Q: What does rev-vdW-DF2 give for a sheet of CdCl2-type NiI2 (space group R-3m) (4 layers) (remark: not the ground state)?
A: The mean distance to the nearest neighbour is 2.721 Å, the height between the outermost atoms is 22.60 Å and the mean spacing of the layers is 6.524 Å.

Q: What does GW (G₀W₀@PBE) give for ordered In0.2Ga0.8As (space group I-4)?
A: The theoretical band gap is 1.0 eV.
In the lab, In0.2Ga0.8As (alloy, F-43m) shows a band gap of 1.13 eV (film, 300 K, direct, epitaxial single crystal on (100) GaAs, n = 1e17 to 1e18 cm-3, electroreflectance).

Task: estimate the GGA-PBE result for a (11-20)-oriented ordered YSc0.5Al0.5N2 surface (space group R3m) (4.9 Å film).
Answer: theoretical smallest direct gap 0.403 eV

Task: estimate the GGA-PBE result for AgPS3 (space group C2/m).
Answer: shortest distance between two atoms 2.017 Å

Q: What does GGA-PBEsol give for a freestanding sheet of HfS2 (space group P63/mmc) (2 layers)?
A: The electron affinity is 6.2 eV.

Task: estimate the r²SCAN result for a neutral Li interstitial in BSbO4 (space group I-4) (24-atom cell).
Answer: largest shift of a host atom 0.764 Å

Q: What does WC give for NbTa2B2 (space group P4/mbm) (remark: doubtful: it includes the strain energy of another functional's geometry)?
A: The energy of mixing from Nb3B2 and Ta3B2 in the P4/mbm structure is 3.333 meV/atom.

Task: estimate the GGA-PBE result for hcp Cd (remark: doubtful).
Answer: density of states within about 0.2 eV of the Fermi level 0.254 states/eV per atom

Task: estimate the GGA-PBEsol result for the (100) surface of Co2NiCu (space group I4/mmm) (3.4 Å film).
Answer: density of states within about 0.2 eV of the Fermi level 1.154 states/eV per atom, spin polarisation near the Fermi level -72.37 % and largest spin moment on one atom 1.815 μB

Task: estimate the PBE+D3(BJ) result for a neutral Ir vacancy in CdI2-type IrTe2 (27-atom cell).
Answer: density of states within about 0.4 eV of the Fermi level 0.593 states/eV per atom

Task: estimate the LAK result for neutral antisite Zr on the Hf sublattice (site 2 of 2) in ordered Hf0.75Zr0.25N (space group P4/mmm) (32-atom cell, from the pure elements) (remark: doubtful: it includes the strain energy of another functional's geometry).
Answer: formation energy 0.0 eV

Task: estimate the HSE03 result for the (100) surface of TiSnO4 (space group I-4m2) (5.7 Å film).
Answer: electron affinity 3.7 eV

Task: estimate the GGA-PBE result for Ge substituting for Sb (site 2 of 2) in Ga3As2Sb (space group P3m1) (1 in 6).
Answer: substitution energy 0.3 eV

Task: estimate the GGA-PBEsol result for substitutional Sb on the Sn site in ordered Sn0.1Si0.9 (space group I-4m2) (1 in 5).
Answer: theoretical widest gap near the Fermi level 0.286 eV and theoretical gap between filled and empty levels 0.000 eV

Q: What does DFT-LDA give for a (001)-oriented rutile MgF2 surface (4.5 Å film)?
A: The ionization energy is 7.8 eV.

Q: What does PET-OMat-S (machine-learned potential) give for a sheet of Pt2SeS3 (remark: doubtful: the cell and its end members may not have kept one structure)?
A: The energy of mixing from PtS2 and PtSe2 as such sheets is 10.47 meV/atom.

Task: estimate the GGA-PBEsol result for ordered Mg0.5Cd0.5Te (space group P3m1).
Answer: volume 34 Å³/atom

Q: What does HSE06@PBE give for ordered GaP0.2As0.8 (space group Cm)?
A: The theoretical widest gap near the Fermi level is 1.480 eV and the theoretical gap between filled and empty levels is 1.480 eV.
Experiment gives GaP0.2As0.8 (alloy, F-43m) a band gap of 1.62 eV (300 K).

Task: estimate the r²SCAN result for a (100)-oriented C16 CuAl2 surface (9.1 Å film).
Answer: surface energy 1.5 J/m2

Q: What does GGA-PBEsol give for a (10-10) thin film of WTa2N3 (about 9 Å thick (on the ordered crystal's own axes), with P for the outermost N)?
A: The mean distance to the nearest neighbour is 2.126 Å, the height between the outermost atoms is 9.392 Å and the distance from a replaced site to the nearest atom of the rest of the film is 2.472 Å.

Task: estimate the HSE06@PBE result for substitutional Ge on the Si site (site 2 of 2) in LaSi2TaO8 (space group I-4m2) (1 in 6).
Answer: theoretical widest gap near the Fermi level 4.745 eV and theoretical gap between filled and empty levels 4.745 eV

Q: What does SCAN give for ordered Ti2TaMo0.5W0.5Si4 (space group Amm2) (remark: doubtful: it includes the strain energy of another functional's geometry)?
A: The energy of mixing from Ti2TaMoSi4 and Ti2TaWSi4 in the Pmm2 structure is -0.399 meV/atom.

Task: estimate the HSE06@PBE result for a neutral S vacancy in 2H-MoS2 (space group P63/mmc) (under +0.75% of biaxial strain in the (0001) plane, 24-atom cell).
Answer: theoretical widest gap near the Fermi level 0.693 eV and theoretical gap between filled and empty levels 0.693 eV

Task: estimate the r²SCAN result for a (100)-oriented ZnCdMgO3 surface (space group P21/m) (16.4 Å film).
Answer: surface energy 2.0 J/m2